First-principles data

## orthorhombic MoRe [Cmm2, #35]
PBE results
V/N: 15.4 Å3/atom

## tetragonal SrMnSbF [P4/nmm, #129], uniaxial strain ∥ [001]: +3%
PBEsol results
V/N: 21.0 Å3/atom

## AlB3N4 [Pmm2]
GFN1-xTB (tight binding) results
remark: doubtful: it relaxed to a cell whose proportions differ from the given one's by over 8%
V/N: 11.5 Å3/atom

## cubic Na2LiAlF6 [Fm-3m, #225]
r2SCAN results
V/N: 10.7 Å3/atom
experiment: Na2LiAlF6 (P21/c): volume = 10.63 Å³/atom (293 K, diffraction)

## hcp Ru
PBE results
V/N: 13.7 Å3/atom
experiment: volume = 13.55 Å³/atom (diffraction)

## monoclinic Mn4Ir3RhSi4 [Pm, #6], uniaxial strain ∥ [010]: -1.6%
PBE results
V/N: 13.9 Å3/atom

## C-type Lu2O3
r²SCAN+D3(BJ) results
V/N: 13.8 Å3/atom
experiment: volume = 14.04 Å³/atom (diffraction)

## orthorhombic TiWO5 [Pmn21, #31], (010) biaxial strain, ε = +0.5%
PBEsol results
V/N: 13.1 Å3/atom